DFT results

With r2SCAN+rVV10, we obtain for Pb<sub>2</sub>SnF<sub>6</sub> (Cmcm) a volume of 17.6 Å³ per atom. With VASP (PBEsol), we obtain for 20% MoS<sub>2</sub>-alloyed WS<sub>2</sub> (dopant: Ta at 10^20.7/cm³, T<sub>growth</sub>: 1100 °C, anion share: 0.75, hydrogen pressure during growth: 10^0 bar) (remark: hydrogen from H2 or its compound with the anion, whichever gives it the lower chemical potential; in holes, at the solubility limit) a log10 of the doping limit per cm³ of 20.99. Calculations on InSe grown in a hydrogen ambient (10^0 bar, 650 °C, anion share 1) with P at a doping level of 10^18.22 cm⁻³ and given a post-growth anneal at 600 °C with VASP (PBEsol with hybrid band edges) yield a log10 of the holes per cm³ of 16.60. Calculations on YNiB<sub>4</sub> (Cmmm) with r2SCAN yield a volume of 9.6 Å³ per atom. Calculations on AgZn2InTe4 (I-42m) with r2SCAN yield a volume of 31.2 Å³ per atom. Calculations on AcThB2C2 (C2/m) with r2SCAN yield a density of 8.30 g/cm³, an energy above competing phases of 29 meV/atom, a cohesive energy of 6.62 eV/atom and a states at Fermi level of 0.33 per eV per atom. Calculations on CoPt<sub>3</sub>Sb<sub>8</sub> (R-3) with r2SCAN yield a volume of 22.2 Å³ per atom. Calculations on LiLa<sub>2</sub>Rh<sub>2</sub> (P4/mbm) with r2SCAN (remark: the magnetic order is undecided) yield a largest atomic moment of 0.05 μB, a magnetisation of 0.04 T, a size of the spin polarisation at Fermi level of 8 % and a lead of parallel spins over the best other order of 1 meV per magnetic atom. With r2SCAN, we obtain for LaNiGa (Pnma) a formation energy of -0.57 eV per atom. Calculations on the GeH<sub>2</sub>I(CH<sub>3</sub>) system with our DFT code (PBE-D3) yield a lattice energy of 60.7 kJ/mol, a molar volume of 70.5 cm³/mol and a density of 3.07 g/cm³. Calculations on CsLaBe<sub>4</sub>N<sub>4</sub> (P4/mcc) with HSE06 yield a calculated band gap of 2.21 eV. With PBEsol, we obtain for Sb in the Cu matrix at −1.5 GPa and a temperature of 365 °C (remark: positive pressure is hydrostatic tension) a solute-vacancy binding energy of 0.483 eV and an attempt frequency of 3.22 THz. With PET-MAD, on structures that it relaxed and DFT didn't, we obtain for LaNi<sub>2</sub>AsN (010) (Cmcm) (remark: on the La side of (010), nearest to La and N) an energy of H2's fragments side by side by a learned potential, which relaxed the structures of -0.29 eV. Calculations on ScPt<sub>2</sub>Sn (Fm-3m) with r2SCAN yield a volume of 17.7 Å³ per atom. In experiments on it, the volume is 17.28 Å³/atom (diffraction). Calculations on InAlO<sub>3</sub> (C2/m) with a hybrid's calculation of manganese's light (HSE06 ΔSCF on r2SCAN+U's structure, scaled to measurement) yield an energy of Mn⁴⁺'s ²E line of 1.89 eV. Calculations on YPt<sub>2</sub>Si<sub>2</sub> (P4/nmm) with r2SCAN yield a magnetic moment of 0.00 μB per atom. Calculations on the (20-1) surface of GaAlS3 (C2/m) with HSE06, with the vacuum from r2SCAN+rVV10 yield an ionisation energy by HSE06 at the most stable face of 7.18 eV and an electron affinity by HSE06 of 4.54 eV. Calculations on LaP<sub>2</sub> (P2<sub>1</sub>/c) with r2SCAN+rVV10 yield a formation energy of -1.28 eV per atom. Calculations on arsenic-doped ZnTe containing 10 mol% CdTe, with a dopant concentration of 10^17.5 cm⁻³, grown at 500 °C and anion share 0.5 with VASP (PBEsol) yield a log10 of the holes per cm³ of 17.46 and a supersaturation of -0.520 eV. With r2SCAN, we obtain for La<sub>3</sub>Tl<sub>5</sub> (112) (Cmcm) a surface energy of 0.82 J/m². With r2SCAN+rVV10, we obtain for breithauptite (NiSb) a volume of 16.9 Å³ per atom. Experimentally, it has a volume of 17.28 Å³/atom (diffraction). Calculations on S replacing Cl in rhombohedral CsGeCl<sub>3</sub> (R3m) with r2SCAN+rVV10, against HSE06's band edges yield a defect's donor level, below the conduction-band bottom of 2.43 eV. Calculations on WS<sub>2</sub> (dopant: Ta, doping density: 10^20.3/cm³, growth: 1100 °C at anion share 0.87) with our DFT code (r2SCAN) yield a log10 of the holes per cm³ of 20.30 and a supersaturation of -0.368 eV. Calculations on an interstitial H atom in LaRh<sub>3</sub>B<sub>2</sub> (P6/mmm) with r2SCAN yield a binding energy of one added H atom of -0.53 eV, a volume that one added H atom takes up of 3.6 Å³ and a change of the cell's net moment with one H atom added of 0.00 μB.